Simulation summary

[SevenNet-0 (machine-learned potential)] Rh₂O₃(II), P_O defect (site 1 of 2), 1 in every 24 substituted: ΔE_sub = 3.03 eV
[GGA-PBEsol] Ag3Au3In2 [C2]: average volume per atom = 17.8 Å3/atom
[DFT-LDA] 2H-WS2 [P63/mmc], sheet, 1 layer: electron affinity χ = 3.80 eV [experimental value: WS2 (R3m): electron affinity 3.62 eV (film, 1 layer, inverse photoemission with UPS)]
[HSE] SnPt₉Zr₂ [P4/mmm, #123], V_Pt (q = 0) defect (site 2 of 4), supercell size: 24 atoms, reference: pure elements (remark: doubtful: it includes the strain energy of another functional's geometry): energy of formation = 2.38 eV
[HISS] MnCaCl₆ [C2, #5], 2D sheet, 2 monolayers (remark: doubtful): direction-averaged hole mass m_h (harmonic mean) = 4.288 m_0
[GGA-PBEsol] CoMgK₂H₆ [P-3, #147], V_H (q = 0) defect, supercell size: 30 atoms, reference: pure elements: energy of formation = 0.46 eV
[DFT-LDA] NiAs-type SnIr, Mn_Ir defect, doped with 16.7% manganese: average DOS within approximately ±0.4 eV of the Fermi level = 0.555 states/eV per atom, DOS spin polarization near E_F = -20.48 %, cell spin magnetic moment = 3.17 μ_B, max. atomic spin moment m_s = 3.202 μ_B
[BEEF-vdW] Mn2PtAl3 [P4/mmm]: average DOS within approximately ±0.4 eV of the Fermi level = 0.666 states/eV per atom, DOS spin polarization near E_F = -59.26 %, max. atomic spin moment m_s = 1.532 μ_B